Simulation summary

With PBEsol, we obtain for GaGeInO$_{4}$ [R3m, no. 160] an atomic volume of 13.0 A^3/atom.
Calculations on hexagonal-diamond germanium (-1.2% isotropic strain within the (0001) plane) with PET-MAD-S 1.6 (machine-learned potential) yield an atomic volume of 22.6 A^3/atom. Experimentally, unstrained Ge (Fd-3m) has a volume of 22.63 Å³/atom (298 K, diffraction).
Calculations on Pb2SeTe [P3m1] with PBE yield an atomic volume of 41.1 A^3/atom.
Calculations on TlAlO2 [Fd-3m] with PET-OMAD-S (machine-learned potential) yield an atomic volume of 16.0 A^3/atom. In the lab, TlAlO2 (R-3m) shows a volume of 14.90 Å³/atom (diffraction).
With PBE, we obtain for α-titanium an atomic volume of 17.4 A^3/atom. Experiment gives Ti (P63/mmc) a volume of 17.66 Å³/atom (diffraction).
Calculations on Mg$_{3}$Cu$_{5}$ [C222, no. 21] (uniaxially strained by -2% along [001]) with EAM (force field) yield an atomic volume of 16.0 A^3/atom.
With LDA, we obtain for zinc-blende indium phosphide (+1.2% isotropic strain within the (110) plane) an atomic volume of 25.1 A^3/atom. In experiments on unstrained InP (F-43m), the volume is 25.41 Å³/atom (diffraction).
Calculations on CdZnNbVO$_{7}$ [P1, no. 1] (-2% isotropic strain within the (001) plane) with CHGNet 0.3.0 (machine-learned potential) yield an atomic volume of 14.6 A^3/atom.
With GFN1-xTB (tight binding), we obtain for GaAlAs2 [P3m1] (at 20 GPa) an atomic volume of 18.9 A^3/atom.
With WC, we obtain for rock-salt ScN [Fm-3m] an atomic volume of 11.2 A^3/atom. In the lab, ScN (Fm-3m) shows a volume of 10.94 Å³/atom (diffraction).
With EAM (force field), we obtain for TiCu [P$\bar{6}$m2, no. 187] (at a pressure of 2.5 GPa) (remark: doubtful: it relaxed to a cell whose proportions differ from the given one's by over 8%) an atomic volume of 14.7 A^3/atom. In experiments on TiCu (P4/mmm) at ambient pressure, the volume is 14.08 Å³/atom (diffraction).
Calculations on ordered HfSe$_{1.5}$Te$_{0.5}$ [Pm, no. 6] with MACE-MPA-0+D3(BJ) (machine-learned potential) yield an atomic volume of 25.7 A^3/atom.
With PBE+U, we obtain for K$_{2}$Co$_{3}$Ge$_{5}$O$_{14}$ [P$\bar{1}$, no. 2] an atomic volume of 13.9 A^3/atom.
Calculations on low cristobalite (silica) (uniaxially strained by -1% along [001]) with SevenNet-0 (machine-learned potential) yield an atomic volume of 15.2 A^3/atom. When unstrained SiO2 (P41212) is measured, the volume is 14.11 Å³/atom (10 K, diffraction).
Calculations on Hg$_{2}$PCl [R3m, no. 160] with PBE yield an atomic volume of 30.2 A^3/atom.
With PBE, we obtain for BaHfO2 [R3m] an atomic volume of 20.5 A^3/atom.